Computed values

We ran SCAN on B$_2$NAs in #115 (remark: doubtful: so small a gap may close between the k-points) and found that its computed band-gap energy is 0.08 eV.
When rock salt AlN is calculated with LAK (remark: without LO-TO splitting), the highest-frequency Γ mode without LO–TO splitting is 484 cm⁻¹. Experimentally, AlN (F-43m) has a highest zone-centre phonon of 646 cm⁻¹ (film, infrared spectroscopic ellipsometry).
When CSi$_3$ in #115 is calculated with BLYP, the computed band-gap energy is 0.00 eV.
We ran r²SCAN on In2AlN3 in C2/m and found that its computed band-gap energy is 1.17 eV.
We ran GGA-PBE on ErNiSi4 in Pbam and found that its cell volume per atom is 17.4 Å^3/atom.
We ran r²SCAN on a sheet of TiPt2S2Se4 (-2% uniaxial strain along a shortest lattice vector) and found that its in-plane strain perpendicular to the loading direction is 0.501 %.
When PtAg3 in Cmmm is calculated with r²SCAN (remark: doubtful: it includes the strain energy of another functional's geometry), the E$_{form}$ is 0.01 eV/atom.
We ran HSE06@PBE on beta-quartz SiO$_2$ ((0001) in-plane biaxial strain of +3%, no out-of-plane cell relaxation) and found that its computed band-gap energy is 7.15 eV. In experiments on unstrained SiO2 (quartz, P3121), the band gap is 9.0 eV (approximate).
When NaBaHfBiO$_6$ in #216 is calculated with MACE-MPA-0 (machine-learned potential), the E$_{form}$ is -2.36 eV/atom.
When PbSnAs2 in R3m is calculated with GGA-PBE, the density of states within about 0.2 eV of the Fermi energy is 0.485 states/eV per atom and the mean Fermi velocity ⟨v$_F$⟩ is 6.912 10⁵ m/s.
When GaAl2P2N in P3m1 is calculated with GGA-PBE, the E$_{form}$ is -0.56 eV/atom.
When ordered W$_{0.75}$Mo$_{0.25}$O$_3$ in #123 (uniaxial strain ε = -3% along [100]) is calculated with GGA-PBEsol, the unit cell dimension c is 3.812 Å, the density is 6.499 g/cm3, the ⟨d$_{NN}$⟩ is 1.873 Å, the shortest Mo nearest-neighbour distance is 1.835 Å, the longest Mo–X distance (X = first-shell neighbor) is 1.906 Å and the mean lateral strain ε$_{lat}$ is 0.222 %.
We ran HSE06@PBE on In$_3$Ga$_2$AlN$_6$ in #156 and found that its computed band-gap energy is 1.15 eV.
When NaCl-type CsBr is calculated with GGA-PBEsol (remark: doubtful), the hole conductivity effective mass (directional harmonic mean) is 1.389 m_0.
When CsNiI$_3$ in #194 is calculated with DFT-LDA, the electron band mass is 1.41 m_0.
When ordered In$_{0.5}$Ga$_{0.5}$N in #122 is calculated with GGA-PBE, the density is 6.410 g/cm3, the ⟨d$_{NN}$⟩ is 2.031 Å, the unit-cell edge length a is 4.820 Å, the unit cell dimension c is 9.480 Å and the shortest interatomic distance involving Ga is 1.981 Å.
When MgV2O6 in C2/m is calculated with GGA-PBEsol (remark: doubtful), the electron band mass is 2.69 m_0.
We ran GFN1-xTB (tight binding) on SnSi$_5$Ge$_6$ in #156 (+1.5% isotropic strain within the (0001) plane) and found that its strain energy is 4.720 meV per atom and its mean biaxial stress (tension positive) is 2.029 GPa.
When ordered W$_{0.75}$Mo$_{0.25}$Te$_2$ in #6 (under an applied pressure of 2 GPa) is calculated with rSCAN, the density of states within about 0.4 eV of the Fermi energy is 0.275 states/eV per atom.
When TaAs in #109 is calculated with GGA-PBE, the softest optical mode frequency at q = 0 (negative if unstable) is 120.7 cm⁻¹.
We ran DFT-LDA on La3MnBr3 in Pm-3m (spins ferromagnetic) and found that its computed band-gap energy is 0.00 eV.
We ran GGA-PBE on HoTb$_2$Co$_4$Si$_4$ in #71 and found that its unit-cell edge length a is 4.003 Å, its b-axis length is 6.575 Å and its unit cell dimension c is 13.21 Å.
We ran DFT-LDA on Ge2As2Te5 in P-3m1 (+2% biaxial strain in the (0001) plane, other dimensions held) and found that its computed lowest direct bandgap is 0.372 eV.
When TaReSe$_3$Te in #156 is calculated with rVV10, the density of states within about 0.2 eV of the Fermi energy is 0.764 states/eV per atom, the spin polarization P close to the Fermi level is 10.68 % and the largest atomic spin magnetic moment is 0.243 Bohr magnetons.